{"formula": "CuNi2Co2(10-10)", "sg": "P-3m1", "case": "4.3 Å slab", "xc": "hybrid DFT (HSE06)", "net magnetization [μB/atom]": 1.13}
{"formula": "Al4InTi3N8", "sg": "P3m1", "xc": "hybrid DFT (HSE06)", "net magnetization [μB/atom]": 0.19}
{"formula": "Co2NbMg", "sg": "Fm-3m", "xc": "DFT (r2SCAN)", "net magnetization [μB/atom]": 0.26}
{"formula": "PdMnTe4", "case": "(010) surface slab, film thickness ca. 8 Å, Miller–Bravais indices {11-20} in the hexagonal parent, Ni substitution at the outermost Mn positions", "xc": "DFT (r2SCAN)", "net magnetization [μB/atom]": 0.26}
{"formula": "MnCd4S4Se(100)", "sg": "I-4", "case": "9.2 Å slab", "xc": "HISS", "net magnetization [μB/atom]": 0.50}
{"formula": "Mo2VCsO8(10-10)", "sg": "P-3m1", "case": "4.9 Å slab", "xc": "DFT (LDA)", "net magnetization [μB/atom]": 0.17}
{"formula": "Rh3Cr(100)", "sg": "I4/mmm", "case": "5.6 Å slab", "xc": "DFT (r2SCAN)", "remark": "doubtful", "net magnetization [μB/atom]": 0.50}
{"formula": "Ru2Zn5Ca3O12", "sg": "R32", "xc": "hybrid DFT (HSE06)", "net magnetization [μB/atom]": 0.18}
{"formula": "Co3Mn", "sg": "R-3m", "xc": "r2SCAN+SOC", "remark": "doubtful: the result may owe much to the strain of another method's geometry", "net magnetization [μB/atom]": 2.06, "measured": "Co0.75Mn0.25 (alloy, Fm-3m): saturation moment per atom 0.5 μB (magnetisation)"}
{"formula": "TiTaO4", "sg": "P21/c", "case": "(001) surface, 10.1 Å film", "xc": "HSE12s", "net magnetization [μB/atom]": 0.17}
{"formula": "GaPd2GdSi2", "sg": "Cmmm", "xc": "DFT (PBEsol)", "net magnetization [μB/atom]": 1.16}
{"formula": "BiRuO4", "sg": "Cmcm", "xc": "DFT (LDA)", "net magnetization [μB/atom]": 0.02}